DFT results

## RbMn3CrO8 (rubidium manganese chromium oxide) [R3m]
HSE results
computed band gap: 2.96 eV

## FeMn2O3F [Ima2]
r2SCAN+U+rVV10 results
computed band gap: 1.06 eV

## Zr3N3SCl [R-3m]
HSE results
computed band gap: 1.73 eV

## BaCaAsF [P4/nmm]
r²SCAN results
computed band gap: 1.79 eV

## BaMg2FeH6 (barium magnesium iron hydride) [P-3m1]
r²SCAN results
computed band gap: 0.00 eV

## rock-salt CsF
r2SCANh results
computed band gap: 7.06 eV
expt.: band gap 9.9 eV (rocksalt)

## Zn3MoN4 (zinc molybdenum nitride) [I-42m]
r2SCANh results
computed band gap: 2.69 eV

## Lu4Fe3O12 [C2]
r2SCAN+U results
computed band gap: 0.60 eV

## chalcopyrite ZnSnP2 [I-42d]
HSEsol results
computed band gap: 1.74 eV
expt.: band gap 1.45 eV (298 K)

## CoLi2SiO4 [P1]
r2SCAN+U results
computed band gap: 3.75 eV

## PtTe2 (platinum telluride) [P63/mmc]
HSE results
computed band gap: 0.44 eV
expt.: PtTe2 (1T monolayer, P-3m1): band gap 0.51 eV (monolayer, film, scanning tunneling spectroscopy)

## Ba2TlSbO6 [C2/m]
DD-r2SCANH with spin-orbit coupling results
computed band gap: 2.04 eV

## ordered ZnTe0.8S0.2 [R3m]
HSE results
computed band gap: 1.46 eV

## Ag2HgI4 (silver mercury iodide) [I-4]
HSE results
computed band gap: 2.21 eV
expt.: Ag2HgI4 (I-4): band gap 2.45 eV (nanostructure, diffuse reflectance)

## K2InH2(BH4) [P21/c]
r2SCANh results
computed band gap: 1.86 eV

## Ho2HgO4 [C2/m]
HSE results
remark: 4f levels left out
computed band gap: 3.76 eV

## ordered Hg0.5Cd0.5O [C2/m]
r2SCANh results
computed band gap: 1.77 eV

## tetragonal ZrOS [P4/nmm]
HSE results
computed band gap: 1.63 eV

## VSCl2 [Imm2]
r2SCAN+U+rVV10 results
computed band gap: 1.88 eV

## Li5Ni13O18 [C2/m]
r2SCAN+U results
computed band gap: 0.00 eV

## LuHf2TaO8 (lutetium hafnium tantalum oxide) [P2]
GW (G0W0@r2SCAN) results
computed band gap: 6.06 eV

## Si [C2/c], spin polarization neglected
GGA-PBE results
computed band gap: 0.00 eV
expt.: Si (phase not stated): band gap 1.12 eV (298 K, indirect, bulk)

## hexagonal MnRbCl3
r2SCAN+rVV10 results
computed band gap: 3.59 eV

## ordered VBr0.5Cl1.5 [R-3m]
HSE results
computed band gap: 4.13 eV